Within r2SCAN, EuSnF7 (space group P2_1) is found to have a site moments (Eu) of 5.86 μB.

La3Mg2Pt3In (space group Amm2) was studied in r2SCAN, where its colour CIELAB (L*) equals 78, its colour CIELAB (a*) equals -1, its colour CIELAB (b*) equals 13 and its colour CIELAB (C*) equals 13.

Within r2SCAN with spin–orbit coupling, K3Y(BO3)2 (space group P-3m1) is found to have a valence spin splitting of 0.00 meV, a valence spin splitting coefficient α of 0.00 eV Å, a conduction spin splitting of 0.00 meV and a conduction spin splitting coefficient α of 0.00 eV Å.

Within r2SCAN, Ni3InSnS2 (space group R-3m) is found to have an interband ε2 (3 eV) of 13 and an interband ε2 (5 eV) of 6.7.

Ca2Ir3PtGe4 (space group P-4m2) was studied in r2SCAN, where its shear modulus equals 37.9 GPa, its Young's modulus equals 105 GPa, its Poisson ratio equals 0.38, its density equals 10.5 g/cm³, its hydrostatic bulk modulus equals 143 GPa and its universal anisotropy index equals 0.74.

Within r2SCAN, NaPd5As2 (space group Immm) is found to have a volume of 17.3 Å³/atom.

Na3Mn2CrTe6 (space group C2/m) was studied in r2SCAN+rVV10, where its states at Fermi level with spin-orbit coupling equals 0.36 per eV per atom.

Within r2SCAN+rVV10, C18H4F10N2O (space group P1) is found to have a hole mass (at 6° from the normal to the bc plane) of 7.0 m_e.

Within r2SCAN, YPt4Ga2 (space group P4_2/mnm) is found to have a states at Fermi level with spin-orbit coupling of 0.32 per eV per atom.

BaOsTeO6 (space group P312) was studied in r2SCAN shifted to the HSE06 gap, where its refractive index at 589 nm (across c) equals 1.97 and its refractive index at 589 nm (along c) equals 1.99.

Within r2SCAN, SrAuInGa2 (space group Imm2) is found to have a unscreened plasma energy of free electrons of 5.74 eV, a least unscreened plasma energy over polarisations of 5.54 eV, a lowest plasmon of 12.04 eV, a plasmonic quality −ε1/ε2 at 633 nm of 0.38, a sunlight absorbed by an opaque piece of 37 % and a daylight through a 10 nm film of 26 %.

Within HSE06, Nb2(PO4)3 (space group Pbcn) is found to have a sizes of the largest moments within atomic spheres (Nb) of 0.25 μB.

Within r2SCAN shifted to the HSE06 gap, FrK(ClO4)2 (space group R-3m) is found to have a refractive index at 589 nm (across c) of 1.56 and a refractive index at 589 nm (along c) of 1.57.

Within r2SCAN, Li3CaCrN3 (space group R-3) is found to have a formation energy of -0.86 eV/atom.

RbFeIrO6 (space group C2) was studied in r2SCAN+U, where its mean Bader basin volume (Rb) equals 27.1 Å³, its mean Bader basin volume (Fe) equals 7.1 Å³, its mean Bader basin volume (Ir) equals 10.5 Å³ and its mean Bader basin volume (O) equals 15.3 Å³.

HfNbBi (space group C2/m) was studied in r2SCAN, where its resistivity times mean free path along worst axis equals 38.8 ×10⁻¹⁶ Ω m².

Within r2SCAN, Ba2CaOsN4 (space group Pmmn) is found to have a nearest neighbours (Os–N) of 1.79 Å, a nearest neighbours (Ca–N) of 2.25 Å and a nearest neighbours (Ba–N) of 2.81 Å.

FeTiF6 (space group C2) was studied in r2SCAN+U, where its mean Bader charge (Fe) equals 1.67 e, its mean Bader charge (Ti) equals 2.60 e and its mean Bader charge (F) equals -0.71 e.

CuSe2O5 (space group C2/c) was studied in HSE06, where its computed least direct gap equals 3.71 eV.

NbCo2Al3 (space group P4/mmm) was studied in r2SCAN, where its magnetic moment equals 0.00 μB/atom.

V2FePd6 (space group Fmmm) was studied in r2SCAN, where its states at the Fermi level per eV per atom of its element (V 3d) equals 0.80, its states at the Fermi level per eV per atom of its element (Fe 3d) equals 0.54 and its states at the Fermi level per eV per atom of its element (Pd 4d) equals 0.33.

ScFe6Ge4 (space group R-3m) was studied in r2SCAN, where its mean Bader basin volume (Sc) equals 10.7 Å³, its mean Bader basin volume (Fe) equals 11.7 Å³ and its mean Bader basin volume (Ge) equals 17.2 Å³.

Within r2SCAN, Zr2Ni3Si5 (space group Ibam) is found to have a states at the Fermi level of 0.23 per eV per atom.

Within r2SCAN+U, Ba2La2CoTe2O12 (space group R-3) is found to have a magnetic moment of 0.00 μB/atom. When Ba2La2CoTe2O12 (R-3) is measured, the saturation moment per atom is 0.1105 μB (powder, in a saturating field, 1.3 K, pulsed-field magnetisation).